First-principles data

* LuAg2 (I4/mmm): PBE+D3 lattice constant a 3.612 Å, lattice constant c 9.070 Å; vs observed: a = 3.628, c = 9.113 Å (MoSi2 type)
* monoclinic cobalt diphosphide (P21/c): PBE+D3 lattice constant a 5.476 Å, lattice constant b 5.488 Å, lattice constant c 5.555 Å, cell angle β 114.64 degrees; vs observed: a = 5.55, b = 5.54, c = 5.61 Å (powder, on the paper's own axes)
* CoPS3 (C2/m): LAK lattice constant a 5.985 Å, lattice constant b 10.393 Å, lattice constant c 6.838 Å, cell angle β 106.76 degrees; vs observed: a = 5.899, b = 10.214, c = 6.666 Å (298 K, synchrotron powder XRD, on the paper's own axes)
* orthorhombic rubidium titanyl phosphate (Pna21): optB86b-vdW lattice constant a 12.994 Å, lattice constant b 6.531 Å, lattice constant c 10.563 Å; vs observed: a = 12.963, b = 6.503, c = 10.562 Å (293 K, diffraction, on the paper's own axes)
* lead hexaferrite (PbFe12O19): B3LYP lattice constant a 5.926 Å, lattice constant c 23.299 Å; vs observed: a = 5.877, c = 23 Å (magnetoplumbite)
* CoBr2 (P-3m1): BEEF-vdW lattice constant a 3.810 Å, lattice constant c 6.434 Å; vs observed: a = 3.728 Å (CdI2 type)
* wurtzite-stannite Cu2CdSiS4: HSEsol lattice constant a 7.561 Å, lattice constant b 6.418 Å, lattice constant c 6.201 Å; vs observed: a = 7.6, b = 6.48, c = 6.25 Å (diffraction, on the paper's own axes)
* TiAu2 (I4/mmm): HSE lattice constant a 3.439 Å, lattice constant c 8.684 Å; vs observed: a = 3.419, c = 8.514 Å (C11b)
* cubic Laves phase TaCo2: r²SCAN lattice constant a 6.754 Å; vs observed: a = 6.72 Å (β, C15 Cu2Mg type, high-temperature phase)
* monoclinic Rb3Ta2AsS11 (Cc): r²SCAN+D3 lattice constant a 14.497 Å, lattice constant b 12.803 Å, lattice constant c 9.606 Å, cell angle β 99.42 degrees
* α-niobium subcarbide (Pnma): LAK lattice constant a 11.061 Å, lattice constant b 3.121 Å, lattice constant c 5.024 Å
* γ-CuTi-type TiAg: optB86b-vdW lattice constant a 2.892 Å, lattice constant c 8.104 Å; vs observed: a = 2.903 Å
* tetragonal Rh2TiSn (I4/mmm): HSE lattice constant a 4.119 Å, lattice constant c 7.238 Å
* Ni2TiSn (Fm-3m): r²SCAN+D4 lattice constant a 6.050 Å; vs observed: a = 6.09 Å (L2_1)
* BiCuOSe (P4/nmm): vdW-DF3-opt2 lattice constant a 3.929 Å, lattice constant c 8.998 Å; vs observed: a = 3.928, c = 8.931 Å (tetragonal layered, LaFeAsO-type, 298 K, powder XRD)
* UO2 (Fm-3m): RPBE lattice constant a 5.461 Å; vs observed: a = 5.472 Å (ceramic, undoped pellet, from (311) reflection, X-ray diffraction)
* orthorhombic Cd4P2I3 (Pbca): HSE lattice constant a 12.725 Å, lattice constant b 13.107 Å, lattice constant c 12.819 Å; vs observed: a = 12.654, b = 12.89, c = 12.725 Å (diffraction, on the paper's own axes)
* alpha-tin: GGA-PBE lattice constant a 6.655 Å; vs observed: a = 6.493 Å (diamond cubic)
* orthorhombic CsGeB3O7 (Pna21): PBE0 lattice constant a 9.614 Å, lattice constant b 10.101 Å, lattice constant c 7.032 Å; vs observed: a = 9.542, b = 9.823, c = 7.009 Å (293 K, diffraction, on the paper's own axes)
* celestine (strontium sulfate) (Pnma): GGA-PBEsol lattice constant a 8.337 Å, lattice constant c 6.860 Å; vs observed: a = 8.354, b = 5.346, c = 6.867 Å (single crystal, single-crystal X-ray diffraction, on the paper's own axes)
* alpha-disodium tetraborate: r²SCANh lattice constant a 6.503 Å, lattice constant b 8.601 Å, lattice constant c 10.429 Å, cell angle α 93.14 degrees, cell angle β 94.79 degrees, cell angle γ 90.57 degrees
* Laves phase RbBi2: HSEsol lattice constant a 9.517 Å; vs observed: a = 9.601 Å (C15 Cu2Mg type)
* orthorhombic BaV2O6·H2O (P212121): AM05 lattice constant a 7.383 Å, lattice constant b 8.987 Å, lattice constant c 10.120 Å
* monoclinic Sr2InNbO6 (P21/c): HSEsol lattice constant a 5.672 Å, lattice constant b 5.714 Å, lattice constant c 9.840 Å, cell angle β 125.27 degrees; vs observed: a = 5.733, b = 5.748 Å (X-ray powder diffraction, on the paper's own axes)
* monoclinic rubidium carbonate (P21/c): RPBE (remark: it relaxed far from the starting structure) lattice constant a 6.125 Å, lattice constant b 10.395 Å, lattice constant c 7.996 Å, cell angle β 92.20 degrees
* rock-salt BaTe (Fm-3m): r²SCANh lattice constant a 7.060 Å; vs observed: a = 6.99 Å (powder, X-ray diffraction)
* Rb2ZrF6 (P-3m1): DFT-LDA lattice constant a 5.951 Å, lattice constant c 4.594 Å; vs observed: a = 6.16, c = 4.82 Å (diffraction)
* perovskite potassium copper trifluoride (I4/mcm): HSE lattice constant a 5.943 Å, lattice constant c 7.841 Å; vs observed: a = 5.855, c = 7.852 Å (tetragonal distorted perovskite, X-ray diffraction)
* seligmannite (PbCuAsS3): SCAN lattice constant a 7.599 Å, lattice constant b 8.131 Å, lattice constant c 8.919 Å; vs observed: a = 7.636, b = 8.081, c = 8.747 Å (diffraction, on the paper's own axes)
* eta-AuSn4 (Ccce): LAK lattice constant a 6.844 Å, lattice constant b 12.049 Å, lattice constant c 6.813 Å; vs observed: a = 6.516 Å (298 K, Bond X-ray diffractometry, on the paper's own axes)
* TiRh (P4/mmm): OFR2 lattice constant a 2.929 Å, lattice constant c 3.388 Å; vs observed: a = 2.95, c = 3.36 Å (tetragonally distorted CsCl type)
* aragonite-type lead carbonate: optB88-vdW lattice constant a 6.112 Å, lattice constant b 5.223 Å, lattice constant c 8.539 Å; vs observed: a = 5.19 Å (oP20, on the paper's own axes)